Computed values

r2SCAN+rVV10 gives RbPbSb in Imm2, orthorhombic (remark: without LO-TO splitting) a maximum zone-center phonon frequency (no LO-TO splitting) of 162 cm⁻¹. r2SCAN meta-GGA gives RbTaF6 (rubidium hexafluorotantalate(V)) in Fm-3m, cubic (remark: without LO-TO splitting) a maximum zone-center phonon frequency (no LO-TO splitting) of 693 cm⁻¹. r2SCAN+rVV10 gives Pb(BF4)2 in P-3m1 (remark: without LO-TO splitting) a maximum zone-center phonon frequency (no LO-TO splitting) of 1081 cm⁻¹. r2SCAN meta-GGA gives Ca3MgSi2O8 in P21/c (remark: without LO-TO splitting) a maximum zone-center phonon frequency (no LO-TO splitting) of 1075 cm⁻¹. r2SCAN+rVV10 gives AlSCl in P3m1, trigonal (remark: without LO-TO splitting) a maximum zone-center phonon frequency (no LO-TO splitting) of 582 cm⁻¹. r2SCAN meta-GGA predicts that CaBr2 in C2/c (remark: without LO-TO splitting) has a maximum zone-center phonon frequency (no LO-TO splitting) of 221 cm⁻¹. r2SCAN meta-GGA gives PN2H (phosphorus nitride imide) in P1, triclinic (remark: without LO-TO splitting) a maximum zone-center phonon frequency (no LO-TO splitting) of 3528 cm⁻¹. r2SCAN+rVV10 predicts that SrHgF4 in I41/amd, tetragonal (remark: without LO-TO splitting) has a maximum zone-center phonon frequency (no LO-TO splitting) of 365 cm⁻¹. r2SCAN meta-GGA gives Ba2AcNbO6 in P21/c, monoclinic (remark: without LO-TO splitting) a maximum zone-center phonon frequency (no LO-TO splitting) of 745 cm⁻¹. r2SCAN+rVV10 predicts that BeP2O4F4 in I4122, tetragonal (remark: without LO-TO splitting) has a maximum zone-center phonon frequency (no LO-TO splitting) of 1374 cm⁻¹. HSE06 hybrid DFT gives CuBS2 in I-42d (remark: without LO-TO splitting) a maximum zone-center phonon frequency (no LO-TO splitting) of 689 cm⁻¹. r2SCAN meta-GGA gives BePO3F in R3 (remark: without LO-TO splitting) a maximum zone-center phonon frequency (no LO-TO splitting) of 1316 cm⁻¹. r2SCAN meta-GGA gives Be2(SO4)F2 in C2, monoclinic (remark: without LO-TO splitting) a maximum zone-center phonon frequency (no LO-TO splitting) of 1199 cm⁻¹. r2SCAN meta-GGA predicts that high-temperature copper cyanide (remark: without LO-TO splitting) has a maximum zone-center phonon frequency (no LO-TO splitting) of 2201 cm⁻¹. HSE06 hybrid DFT predicts that BiB2AsO6 in P21, monoclinic (remark: without LO-TO splitting) has a maximum zone-center phonon frequency (no LO-TO splitting) of 1409 cm⁻¹. r2SCAN+rVV10 gives Th(SeO3)2 (thorium(IV) selenite) in C2/c, monoclinic (remark: without LO-TO splitting) a maximum zone-center phonon frequency (no LO-TO splitting) of 850 cm⁻¹. r2SCAN meta-GGA predicts that BaTiO3 in P41 (remark: without LO-TO splitting) has a maximum zone-center phonon frequency (no LO-TO splitting) of 739 cm⁻¹. Measurements on BaTiO3 (P4mm) find a highest zone-centre phonon of 515 cm⁻¹ (single crystal, Raman). HSE06 hybrid DFT gives Lu3ScO6 in R-3 (remark: without LO-TO splitting) a maximum zone-center phonon frequency (no LO-TO splitting) of 661 cm⁻¹. HSE06 hybrid DFT predicts that BeB2O4 in Cc, monoclinic (remark: without LO-TO splitting) has a maximum zone-center phonon frequency (no LO-TO splitting) of 1273 cm⁻¹. HSE06 hybrid DFT predicts that Na2C2O4 (sodium ethanedioate) in P-1, triclinic (remark: without LO-TO splitting) has a maximum zone-center phonon frequency (no LO-TO splitting) of 1689 cm⁻¹. When Na2C2O4 (P21/c) is measured, the highest zone-centre phonon is 1643 cm⁻¹ (Raman microprobe). HSE06+D3 gives CdAsO2Cl in P1, triclinic (remark: without LO-TO splitting) a maximum zone-center phonon frequency (no LO-TO splitting) of 771 cm⁻¹. r2SCAN+rVV10 predicts that MgH2F4 in P21/c, monoclinic (remark: without LO-TO splitting) has a maximum zone-center phonon frequency (no LO-TO splitting) of 2720 cm⁻¹. r2SCAN meta-GGA predicts that SrZn2P2 in P-3m1 (remark: without LO-TO splitting) has a maximum zone-center phonon frequency (no LO-TO splitting) of 303 cm⁻¹. In the lab, SrZn2P2 (P-3m1) shows a highest zone-centre phonon of 313 cm⁻¹ (film, Raman). r2SCAN meta-GGA gives LiLa(CN2)2 in I4/mcm (remark: without LO-TO splitting) a maximum zone-center phonon frequency (no LO-TO splitting) of 2070 cm⁻¹.